SrIrGe<sub>3</sub> (#107) / r²SCAN+rVV10 / electronic DOS in a window of about ±0.2 eV centered on the Fermi energy: 0.327 states/eV per atom
In2STeSe (Cc) / r²SCAN-L / E<sub>form</sub>: -0.6 eV/atom
BaMg<sub>2</sub>Ge<sub>2</sub> (#69) / HISS / average volume per atom: 25 Å3/atom; vs experiment: BaMg2Ge2 (I4/mmm): volume 24.71 Å³/atom (diffraction)
TaRh<sub>4</sub>Al<sub>5</sub> (#123) / DFT-r2SCAN / E<sub>form</sub>: -1.0 eV/atom
L12 Pt<sub>3</sub>Cd / DFT-HSE06 / average volume per atom: 16 Å3/atom
SnSi3CGe3 (R3m) / DFT-HSE06 / E<sub>form</sub>: 0.2 eV/atom
ordered Mg<sub>0.75</sub>Cd<sub>0.25</sub>B<sub>2</sub> (#191) / DFT-HSE06 / electronic DOS in a window of about ±0.4 eV centered on the Fermi energy: 0.171 states/eV per atom / Γ-point frequency of the computational cell's topmost phonon branch: 792.6 1/cm / mixing energy relative to MgB<sub>2</sub> and CdB<sub>2</sub> in the P6/mmm structure: 4.831 meV per atom
ordered In<sub>0.25</sub>Ga<sub>0.5</sub>Al<sub>0.25</sub>As<sub>0.5</sub>P<sub>0.5</sub> (#3) / DFT-PBEsol (remark: doubtful) / static relative permittivity: 14